When MgHgZnS3 (space group Imm2, No. 44) is calculated with LDA, the calculated energy gap is 1.34 eV.
We ran TASK on MnN2S2 (space group P-3m1) and found that its calculated energy gap is 0.33 eV.
We ran HSE03 on SrAg2 (space group P6/mmm, No. 191) and found that its calculated energy gap is 0.00 eV.
When TaNbPd4 (space group Cmmm) (-1% biaxial strain in the (001) plane) is calculated with BEEF-vdW, the calculated energy gap is 0.00 eV.
When VAu (space group P4/mmm, No. 123) (-3% uniaxial strain along [001]) is calculated with PBEsol, the calculated energy gap is 0.00 eV.
When BaSrNH (space group Cm, No. 8) (+2% biaxial strain in the (010) plane) is calculated with HSE06@PBE, the calculated energy gap is 2.81 eV.
When Co5PdAl6 (space group Cmmm, No. 65) (+1.5% uniaxial strain along [010]) is calculated with MS-B86bl, the calculated energy gap is 0.00 eV.
We ran HISS on niobium(IV) telluride (space group P-6m2, No. 187) (-1% uniaxial strain along [1-100]) and found that its calculated energy gap is 0.00 eV. Experiment gives unstrained NbTe2 (phase not stated) a band gap of 0 eV (metallic, no gap).
We ran HSEsol on TaPdTe4 (space group Cm, No. 8) and found that its calculated energy gap is 0.00 eV.
We ran r²SCAN on NaLiZnS2 (space group P3m1) (on the lattice of NaLiZnSe2) and found that its calculated energy gap is 2.05 eV. In the lab, unstrained NaLiZnS2 (alloy, P-3m1) shows a band gap of 3.41 eV (UV-Vis transmission).
We ran HSE06 on CaHfPb2O6 (space group P4mm) and found that its calculated energy gap is 2.17 eV.
When ScPtCuSn (space group F-43m) (on the lattice of ScPtCuGa) is calculated with HSE12s, the calculated energy gap is 0.00 eV.
We ran HSE06 on zinc fluorotitanate (space group R-3, No. 148) and found that its calculated energy gap is 6.39 eV.
We ran DD-r2SCANH on HfOSe (space group P4/nmm, No. 129) (-0.75% biaxial strain in the (110) plane) and found that its calculated energy gap is 1.67 eV.
We ran HSE06+D3 on C8H2F4Se4 (space group C2/m, No. 12) (at 4.5 GPa) and found that its calculated energy gap is 2.17 eV.
When elemental nitrogen (space group R-3c, No. 167) (at 2 GPa) is calculated with RS-DDH, the calculated energy gap is 12.56 eV. In experiments on N2 (Pa-3), the optical gap is 8.5 eV (film, 6 K, VUV absorption).
When Mo5Cu (space group C2/m, No. 12) is calculated with r2SCAN+rVV10, the calculated energy gap is 0.00 eV.
We ran HSE06+D3 on digallium pentatelluride (space group Cmc21, No. 36) (+1.6% uniaxial strain along [100]) and found that its calculated energy gap is 1.22 eV. When Ga2Te5 (I4/m) is measured, the smallest direct gap is 1.36 eV (film, optical absorption corrected for scattering).
When Y3Lu3Ta2O14 (space group C2, No. 5) (+3.6% shear strain between [010] and [001]) is calculated with HSE06@PBE, the calculated energy gap is 5.47 eV.
We ran HSE06 on Ag4TeS5 (space group I4/m, No. 87) (at 7.5 GPa) and found that its calculated energy gap is 0.00 eV.
We ran BEEF-vdW on In5AlSb6 (space group Pm, No. 6) and found that its calculated energy gap is 0.00 eV.
When Ba2Sc2O5 (space group C2/m) is calculated with PBEsol, the calculated energy gap is 3.61 eV.
We ran GW (G0W0@r2SCAN) on CuAgZnBr4 (space group P1, No. 1) (P1 order with 67% unlike pairs) and found that its calculated energy gap is 2.55 eV.
We ran HSE06 on CaHfN2 (space group R-3m, No. 166) (P2/m order) and found that its calculated energy gap is 1.49 eV.
We ran PBEsol on V2Pt3 (space group Immm) (at 3 GPa) and found that its calculated energy gap is 0.00 eV.
We ran r2SCAN0 on K2CdSn (space group Cmcm, No. 63) and found that its calculated energy gap is 1.04 eV.
When C2P2O6Te2 (space group C2/c, No. 15) (at 6 GPa) is calculated with LDA, the calculated energy gap is 1.49 eV.
When CsIBr (space group Cm, No. 8) is calculated with HSE06, the calculated energy gap is 2.09 eV.
When BaHg2 (space group C2/c) (on the lattice of BaZn2) is calculated with HSE06, the calculated energy gap is 0.00 eV.
We ran rev-vdW-DF2 on Al3Mo2Cu (space group P4/mmm, No. 123) and found that its calculated energy gap is 0.00 eV.
When Sn2Sb2Te3S2 (space group Cm, No. 8) (-3% biaxial strain in the (100) plane) is calculated with LAK, the calculated energy gap is 0.00 eV.
We ran MS2 on CaLaAlS4 (space group P21/m, No. 11) and found that its calculated energy gap is 2.00 eV.